First-principles data

LuYH2O2S2 in Pm
functional: HSE06
calculated smallest direct gap: 4.358 eV
hole mass (harmonic mean over directions): 0.926 m_e

pyrite-type TiO2
functional: evGW@r²SCAN
calculated smallest direct gap: 3.362 eV
median energy of the optical transitions: 6.170 eV
lab value: TiO2 (anatase, I41/amd): smallest direct gap = 3.5 eV

Ga2Se3 in Pnma
functional: PBE0-1/3
calculated smallest direct gap: 3.418 eV
median energy of the optical transitions: 7.515 eV
lab value: Ga2Se3 (α, sphalerite, F-43m): smallest direct gap = 2.1 eV

ZrSeTe in I212121
functional: r²SCAN
calculated smallest direct gap: 1.648 eV

TlSrO6I in P312, -3% [1-100] uniaxial strain
functional: WC
calculated smallest direct gap: 1.883 eV

CO2 in P42/mnm, at 4 gigapascals
functional: SOGGA11-X
calculated smallest direct gap: 11.08 eV

C6H8As2 in P21/c
functional: DD-r²SCANH
calculated smallest direct gap: 2.600 eV

trirutile-type Bi2MgO6, -1.5% [110] uniaxial strain
functional: HSE06
calculated smallest direct gap: 1.073 eV
lab value: unstrained Bi2MgO6 (P42/mnm): optical gap = 1.8 eV (diffuse reflectance)

SnRaLiNaSe4 in I-4, -2.4% biaxial (001) strain at constant perpendicular cell length
functional: DD-r²SCANH
calculated smallest direct gap: 3.516 eV
median energy of the optical transitions: 7.093 eV

TaPb2ScO6 in P4/mmm, at 4 gigapascals
functional: vdW-DF-cx
calculated smallest direct gap: 1.961 eV

ordered Mg0.5Zn0.5O in Pmmn
functional: WC
calculated smallest direct gap: 2.866 eV
lab value: Mg0.5Zn0.5O (alloy, P63mc): band gap = 4.5 eV (film)

LaGaN2 in P3121, -3.6% uniaxial strain along [0001]
functional: HSE06
calculated smallest direct gap: 4.045 eV
hole mass (harmonic mean over directions): 1.284 m_e
energy relative to the unstrained cell: 11.75 meV/atom
uniaxial stress, positive in tension: -6.874 GPa

Ga2In3AsSb4 in Imm2
functional: mTASK
calculated smallest direct gap: 0.188 eV

Cs2AgCuTe2 in P-6m2
functional: r²SCAN50
calculated smallest direct gap: 3.681 eV

cubic Sn2Bi2O7, (110) in-plane biaxial strain of +2%
functional: HSE06
calculated smallest direct gap: 4.129 eV
energy relative to the unstrained cell: 9.500 meV/atom
mean in-plane stress, positive in tension: 5.698 GPa

C6H5NO3 in P21/m, at 1 GPa
functional: optB86b-vdW
calculated smallest direct gap: 2.689 eV